Gd(NO3)(OH)2 (P21) by DFT (r2SCAN) -> atomic volume 10.1 Å^3/atom; vs experiment: volume = 10.11 Å³/atom (296 K, diffraction)
GdPd (Cmcm) by r2SCAN0 -> lattice parameter a 3.787 Å, b 10.683 Å, lattice constant c 4.545 Å; vs experiment: a = 3.736, b = 10.55, c = 4.548 Å (diffraction, on the paper's own axes)
alpha-GeS, r2SCAN+rVV10 optimized structure by r2SCAN0 -> computed minimum direct energy gap 2.49 eV; vs experiment: smallest direct gap = 1.6 eV (single crystal, room-temperature absorption)
D022 VNi3 by DFT (r2SCAN) -> formation energy from the elements -0.22 eV atom⁻¹
demicheleite-(Br) (BiSBr) by optB86b-vdW -> atomic volume 27.3 Å^3/atom; vs experiment: volume = 26.00 Å³/atom (diffraction)
thenardite-type Cd2SiO4 by LDA, Reuss's bound, as under hydrostatic pressure -> bulk modulus 131 GPa; vs experiment: bulk modulus = 119.2 GPa (single crystal, 298 K, single-crystal X-ray diffraction in a diamond-anvil cell to 9.51 GPa)
α-Cs3Sb2Cl9 (P321) by PBE0 -> computed minimum direct energy gap 3.90 eV; vs experiment: Cs3Sb2Cl9 (orthorhombic beta phase, Pnma): optical gap = 2.98 eV (UV-vis diffuse reflectance)
chalcopyrite CdGeAs2 (I-42d) by BEEF-vdW -> formation energy from the elements -0.09 eV atom⁻¹; vs experiment: formation enthalpy = -64.8 kJ/mol
pyrite FeS2 (Pa-3) by BEEF-vdW, with its ensemble's spread -> formation energy from the elements -0.42 eV atom⁻¹; vs experiment: formation enthalpy = -178 kJ/mol (pyrite, 298 K)
scheelite-type PbMoO4 by r2SCANh -> computed minimum direct energy gap 3.87 eV
δ-Er2S3 by OFR2 -> lattice parameter a 10.006 Å, b 3.937 Å, lattice constant c 17.330 Å, lattice angle β 98.65 degrees
ScAg2 (I4/mmm) by RPBE -> lattice parameter a 3.611 Å, lattice constant c 9.090 Å; vs experiment: a = 3.519, c = 8.992 Å (MoSi2 type)